crystal	symmetry	system	functional	remark	result	experiment
In4Te2SeS	R3m	-	HISS	-	theoretical band-gap energy 1.3 eV	-
Br1 Hf1 I5 K2	I4mm	-	DFT (PBEsol)	doubtful	m<sub>h</sub>* (harmonic average over directions) 0.667 m0	-
Cd2 Hg1 Mg1 Te4	P-42m	at 4 GPa	HISS	-	theoretical band-gap energy 2.0 eV	-
Ir2Ni	P-3m1	+2% uniaxial strain along [11-20], other dimensions held	HISS	-	theoretical band-gap energy 0.0 eV	-
Be1 O2 Rb2	I4/mmm	-	MACE-MPA-0 (machine-learned potential)	-	lowest Γ-point phonon frequency excluding acoustic modes (imaginary reported as negative) 58.35 cm-1	-
Ag1 Ge1 In1 S4	I-4	-	PET-OMat-S (machine-learned potential)	-	Hill-averaged shear modulus G<sub>H</sub> 13.69 GPa; modulus of elasticity (Hill average) 35.68 GPa; elastic tensor component C<sub>11</sub> 42.87 GPa; elastic tensor component C<sub>12</sub> 18.78 GPa; elastic tensor component C<sub>13</sub> 27.25 GPa; elastic tensor component C<sub>33</sub> 41.82 GPa	-
L21 Co<sub>2</sub>FeAl	-	-	r2SCAN+rVV10	-	net magnetic moment μ 1.3 μB/atom	saturation moment per atom 1.32 μB (L2_1, 4 K)
As7 Ga6 In1	I-4m2	-	GFN1-xTB (tight binding)	-	compression modulus 58 GPa	-
ScZrTi2As2	I4mm	-	hybrid DFT (HSE06)	-	compression modulus 133 GPa	-
TiCd2	P6/mmm	-	optB86b-vdW+SOC	-	DOS near E<sub>F</sub> (about ±0.2 eV) 1.061 states/eV per atom; maximum local spin moment 0.003 μB	-
Cd1 Pd1	Pm-3m	on the lattice of PdIn	DFT (r2SCAN)	-	mean nearest-neighbour (NN) spacing 2.829 Å; average nearest-neighbor distance at the 8-coordinate Cd site 2.829 Å	-
Ca1 O6 Sc2 Zr1	R3	-	MACE-MPA-0+D3(BJ) (machine-learned potential)	-	Hill-averaged shear modulus G<sub>H</sub> 69.32 GPa; modulus of elasticity (Hill average) 180.0 GPa; elastic tensor component C<sub>11</sub> 268.6 GPa; elastic tensor component C<sub>12</sub> 130.6 GPa; elastic tensor component C<sub>13</sub> 88.78 GPa; elastic tensor component C<sub>33</sub> 207.2 GPa	-
F2 O3 Te2	P-1	+1% biaxial strain in the (001) plane	r2SCAN+D3(BJ)	-	longest center-to-vertex distance in the O coordination polyhedron 2.129 Å; strain perpendicular to the (001) plane -0.355 %	-
Cu4 In1 Y1	F-43m	-	DFT (PBEsol)	without LO-TO splitting	top zone-centre optical mode 272 cm-1	-
YCuS2	P3m1	on the lattice of YCuSe2	HSE06+BSE	-	BSE refractive index at 589 nm 2.959	-
B<sub>2</sub>O<sub>3</sub>-II	-	-	MACE-MPA-0 (machine-learned potential)	-	volume 8 Å^3/atom	B2O3 (P3121): volume 9.05 Å³/atom (diffraction)
Ga1 Zr3	Pm-3m	-	DFT (PBEsol)	doubtful: two programs disagree under PBEsol	room-temperature resistivity 29 μΩ-cm	-
Ag1 Ga1 Hg2 O4	I-42m	-	LAK	-	DOS near E<sub>F</sub> (about ±0.2 eV) 0.285 states/eV per atom	-
Cd4 Mg1 S2 Se3	R3m	-4.5% uniaxial strain along [0001], other dimensions held	hybrid DFT (HSE06)	-	theoretical band-gap energy 2.0 eV	-
BaFeRhP2	I-4m2	-	DFT (PBEsol)	-	E<sub>form</sub> -1.0 eV per atom	-
Al1 As5 Ga2 In2	I-4m2	-1.6% biaxial strain in the (001) plane	DFT (r2SCAN)	-	strain energy per atom 4.216 meV atom⁻¹; average of the two in-plane principal stresses (tension taken as positive) -1.726 GPa	-
cinnabar (HgS)	-	+1.6% biaxial strain in the (11-20) plane	PBEsol+D3	-	lowest Γ-point phonon frequency excluding acoustic modes (imaginary reported as negative) 39.28 cm-1	-
Al1 Hg4 In1 Si2 Sr2	C2	-	HSE12	-	volume 24 Å^3/atom	-
Ag1 Cu2	Cmcm	-	DFT (r2SCAN)	-	λ<sub>e</sub>-ph 0.201; mean free path l<sub>e</sub> of conduction electrons at 300 K 27.82 nm	-